First-principles data

gallium aluminum phosphide (Ga2Al3P5) [R3m] by r²SCAN → lowest q = 0 optical phonon frequency ν_opt (minus sign if imaginary) 68.70 1/cm, mean phonon thermal conductivity κ_ph at a temperature of 300 K 48.72 W/mK, lattice thermal conductivity κ_⊥ (normal to c) at room temperature 58.67 W/mK, Tr(κ_L)/3 at room temperature with zero isotopic mass variance 49.93 W/mK
KLiRbIrH6 [F-43m] by HSE06 (remark: without LO-TO splitting) → top zone-centre optical mode 2227 1/cm
YBiO2I2 [P4mm], +2% biaxial strain parallel to (001) by MACE-MPA-0+D3(BJ) (machine-learned potential) → average volume per atom 24.5 Å3/atom
cadmium tin oxide (CdSnO3) [R3c] by PBEsol → average volume per atom 12.4 Å3/atom
barium lutetium sulfide (Ba3Lu2S6) [I4/mmm] by RS-DDH+SOC → calculated energy gap 2.84 eV
intermetallic VMo2W3 [P4/mmm] by MACE-MPA-0 (machine-learned potential) → bulk elastic modulus 332 GPa
intermetallic YPd2Sn [Fm-3m] by PBEsol → DOS within ~0.2 eV of E_F 0.508 states/eV per atom, avg. Fermi velocity v_F 5.071 10⁵ m/s
calcium scandium germanide (CaScGe2) [Amm2] by TPSS → enthalpy of formation -0.72 eV/atom
Be2TeS [P2/m] by MACE-MPA-0+D3(BJ) (machine-learned potential) → enthalpy of formation -0.58 eV/atom
gold bismuth tungsten oxide (AuBiW2O8) [I-4] by TASK → calculated energy gap 2.32 eV
half-Heusler TaIrGe, biaxially strained by +2% in the (110) plane, cell otherwise fixed by r²SCAN → static dielectric constant ε_0 25.4
hcp Ag, +1% biaxial strain parallel to (11-20) by r²SCAN (remark: doubtful: the k-mesh, or the interpolation on it, may be too coarse) → cell parameter a 2.901 Å, c-axis length 4.844 Å; vs measured: unstrained Ag (P63/mmc): a = 2.93, c = 4.79 Å (diffraction)
Hg6Se5S [C2] by r²SCAN (remark: doubtful: it includes the strain energy of another functional's geometry) → energy relative to the composition-weighted average of HgSe and HgS in their P3221 forms 2.180 meV per atom
gold silver indium antimonide (Au2AgInSb) [P3m1] by rVV10 → DOS within ~0.2 eV of E_F 0.412 states/eV per atom
lanthanum palladium phosphide (LaPd5P) [P4/mmm] by HSE06 → average volume per atom 17.1 Å3/atom
calcium cadmium oxide (Ca3CdO4) [Pm-3m] by PBEsol → Hill-averaged shear modulus G_H 73.61 GPa, VRH Young's modulus 183.7 GPa, maximum zone-centre phonon frequency ω_max of the modelled cell 377.4 1/cm, energy relative to the composition-weighted average of CaO and CdO in their Fm-3m forms -12.48 meV per atom, Poisson's ratio (Hill) 0.247, v_L (polycrystal) 6.896 km s⁻¹
magnesium cadmium zinc telluride (Mg2CdZn2Te5) [Imm2] by r²SCAN → calculated density 4.832 g/cm^3, average nearest-neighbor distance 2.723 Å, cell parameter a 4.473 Å, lattice parameter b 4.478 Å, c-axis length 31.90 Å, ⟨d⟩ from the Te site to its 4 NNs 2.749 Å
lead cadmium tin selenide (PbCdSn2Se4) [C2/m], +3% biaxial strain parallel to (010) by PET-OMat-S (machine-learned potential) (remark: without LO-TO splitting) → top zone-centre optical mode 137 1/cm
TiCu2Sb [P4/mmm] by BLYP → enthalpy of formation -0.06 eV/atom
intermetallic Ti2TaAl5 [Pmmm] by r²SCAN → average volume per atom 15.9 Å3/atom
Y2TiNiCu2Al3 [Amm2] by HSE12s → calculated energy gap 0.00 eV
AgCu2AsTe4 [I-42m] by HSE06 (remark: without LO-TO splitting) → top zone-centre optical mode 224 1/cm
molybdenum chromium nitride (MoCrN) [P4/nmm] by r²SCAN → DOS within ~0.2 eV of E_F 0.445 states/eV per atom
Au2Al [I4/mcm], on the lattice of Au2In by PBEsol (remark: doubtful) → DOS within ~0.2 eV of E_F 0.333 states/eV per atom
magnesium cadmium oxide (MgCdO2) [I-42d] by r2SCAN+D3(BJ)-ATM → average volume per atom 13.7 Å3/atom
ZrPtSn [F-43m], +3% uniaxial strain along [001], other dimensions held by BEEF-vdW → E_strain 11.21 meV per atom, stress along the uniaxial loading direction (positive for tension) 5.241 GPa
TaV2 Laves phase [Fd-3m], [110] axis strained uniaxially by -2% by r2SCAN+SOC → DOS within ~0.2 eV of E_F 1.286 states/eV per atom, E_strain 1.968 meV per atom, stress along the uniaxial loading direction (positive for tension) -2.264 GPa
PbZn3TeSe3 [Pm] by HISS → average volume per atom 26.9 Å3/atom
4H-SiC [P63mc], +2.4% uniaxial strain along [11-20], other dimensions held by GFN1-xTB (tight binding) → calculated minimum direct energy gap 3.101 eV; vs measured: unstrained SiC (cubic, F-43m): smallest direct gap = 6.0 eV (300 K)
calcium magnesium telluride (Ca4MgTe5) [Immm], +1% biaxial strain parallel to (001) by LDA → average volume per atom 29.9 Å3/atom
iridium ruthenium germanide (IrRuGe) [P-62m] by SevenNet-l3i5 (machine-learned potential) (remark: doubtful: the cell is unstable against strain in DFT) → bulk elastic modulus 231 GPa
lanthanum platinum bismuth antimonide (La4Pt4Bi3Sb) [Imm2] by r²SCAN → lowest q = 0 optical phonon frequency ν_opt (minus sign if imaginary) -52.36 1/cm